In experiments on CuAlO2 (R-3m), the bulk modulus is 200 GPa (high-pressure X-ray diffraction). Within r²SCAN, CuAlO2 (P41212) is found to have a bulk modulus B<sub>0</sub> of 85 GPa.
The (0001) surface of Zr2Tl2N (P-3m1) was studied in r²SCAN, where its γ<sub>surf</sub> equals 0.5 J m-2.
Within HSE, KSr<sub>2</sub>Hf<sub>2</sub>TiON<sub>5</sub> (P4/nmm) is found to have a theoretical E<sub>g</sub> (direct) of 2.10 eV.
LiBiO2(OH)2 (C2/m) was studied in the RPA on parting layers (on PBEsol's orbitals, with r2SCAN+rVV10's spacing and relaxation), where its RPA exfoliation energy equals 37.7 meV Å⁻².
Within r²SCAN, TiNb8C6As4 (P2/m) is found to have an atomic volume of 14 A^3/atom.
Within r²SCAN, a neutral O vacancy (V<sub>O</sub>) in Ruddlesden–Popper Sr<sub>3</sub>Ru<sub>2</sub>O<sub>7</sub> (Ccce) (O-rich) is found to have a formation enthalpy of 3.8 eV.
WPt<sub>3</sub> (Cm) was studied in r²SCAN, where its elastic shear modulus equals 127 GPa and its tensile modulus equals 334 GPa.
Sr2Ta2O7 (Fd-3m) was studied in r²SCAN, where its net magnetic moment μ equals 0.0 μB/atom.
Ni<sub>3</sub>BeSi<sub>2</sub> (P2<sub>1</sub>2<sub>1</sub>2<sub>1</sub>) was studied in r²SCAN, where its E<sub>f</sub> equals -0.5 eV/atom.
Ba<sub>3</sub>ZnGa (Cmcm) was studied in r2SCAN+rVV10, where its bulk modulus B<sub>0</sub> equals 17 GPa.
Within r²SCAN, the (010) facet of K<sub>4</sub>Cu<sub>2</sub>Te<sub>2</sub>S (P-1) is found to have an ionization potential of 2.6 eV.
Within r²SCAN, the (110) facet of OsGe (P2<sub>1</sub>3) is found to have a γ<sub>surf</sub> of 1.8 J m-2.
Within r²SCAN, Al (P4<sub>1</sub>32) is found to have a net magnetic moment μ of 0.0 μB/atom.
The (0001) surface of GdRh3 (R-3m) was studied in r²SCAN, where its γ<sub>surf</sub> equals 1.9 J m-2.
Mg<sub>10</sub>Al<sub>3</sub>O<sub>4</sub>(NH)<sub>2</sub>(CN<sub>2</sub>)<sub>8</sub>F (R3m) was studied in r2SCAN+rVV10, where its theoretical electronic band gap equals 1.0 eV.
Li<sub>2</sub>Mg<sub>3</sub>Al<sub>2</sub>Te<sub>2</sub>Se<sub>5</sub> (P-3m1) was studied in r2SCAN+rVV10, where its bulk modulus B<sub>0</sub> equals 38 GPa.
Within r2SCAN+rVV10, PbSiF6 (R-3m) is found to have an elastic shear modulus of 31 GPa and a tensile modulus of 83 GPa.
A neutral Se vacancy (V<sub>Se</sub>) in Ca<sub>3</sub>LaAsSe<sub>3</sub> (I-43m) was studied in r2SCAN+rVV10, where its change in total supercell magnetisation on introducing a vacancy equals 0.98 Bohr magnetons.
AlSiTe (R-3m) was studied in r²SCAN, where its atomic volume equals 28 A^3/atom.
Within r2SCAN+rVV10, Hg<sub>2</sub>Al<sub>4</sub>GeSiAs<sub>8</sub> (C2) is found to have a donor level depth E<sub>C</sub> − E<sub>D</sub> (hydrogenic model) of 7.1 meV, an effective Bohr radius of a hydrogenic donor of 72.7 Å and a static permittivity ε<sub>s</sub> in the screened Coulomb potential of a point charge of 13.9.
Within r²SCAN, the (111) facet of IrPt<sub>4</sub>Cu<sub>9</sub>Ga<sub>2</sub> (I4/mmm) (remark: on (111), next to Ir) is found to have a ΔE‡_diss from CH<sub>4</sub>(g) (r²SCAN) of 0.21 eV, a dissociation barrier of adsorbed CH<sub>4</sub> (r2SCAN) of 0.31 eV and a r2SCAN transition-state energy for CH<sub>4</sub> dissociation of 0.21 eV.
ordered Cd<sub>0.75</sub>Zn<sub>0.25</sub>Te (P-43m) was studied in r2SCAN+rVV10, where its mass density equals 5.77 g/cc, its E<sub>hull</sub> (compound itself excluded from the hull) equals 8 meV/atom and its cohesive energy E<sub>c</sub> equals 2.47 eV/atom.
MgAl<sub>2</sub>Se<sub>2</sub>S<sub>2</sub> (R-3m) was studied in HSE06+D3, where its E<sub>f</sub> equals -1.2 eV/atom.
ScSi (Cmcm) was studied in r²SCAN (remark: another defect is cheaper), where its minimum anti-site pair energy equals 4.66 eV.
Within r²SCAN, BaPd<sub>3</sub>Si (Imma) is found to have a net magnetic moment μ of 0.0 μB/atom.
When CuCd2InSe4 (alloy, F-43m) is measured, the band gap is 1.05 eV. Within HSE, CuCd<sub>2</sub>InSe<sub>4</sub> (Cm) is found to have a theoretical electronic band gap of 0.7 eV.
Within r2SCAN+U, BeMo2O4 (Pnma) (remark: the magnetic order is undecided) is found to have a net magnetic moment μ of 0.0 μB/atom.
Hf5Be2C4 (P63/mmc) was studied in r²SCAN, where its E<sub>f</sub> equals -0.8 eV/atom.
Ni<sub>4</sub>B<sub>3</sub> (P2<sub>1</sub>/c) was studied in r²SCAN, where its elastic shear modulus equals 96 GPa and its tensile modulus equals 256 GPa.
Within r²SCAN, Ni5Pt4 (C2/m) is found to have a mass density of 15.18 g/cc, a cohesive energy E<sub>c</sub> of 5.20 eV/atom and a density of states at the Fermi energy of 0.714 per eV per atom.
In the lab, MgGeO3 (Pbca) shows an optical gap of 5.68 eV (polycrystal, 295 K, diffuse reflectance). In the lab, MgGeO3 (ilmenite, R-3) shows a density of 4.97 g/cm³. Within HSEsol, LiNbO3-type MgGeO<sub>3</sub> is found to have a theoretical E<sub>g</sub> (direct) of 5.03 eV, a mass density of 5.22 g/cc and an E<sub>hull</sub> (compound itself excluded from the hull) of 69 meV/atom.
Within r²SCAN, Ti2Cd3Al (Cmcm) is found to have an atomic volume of 19 A^3/atom.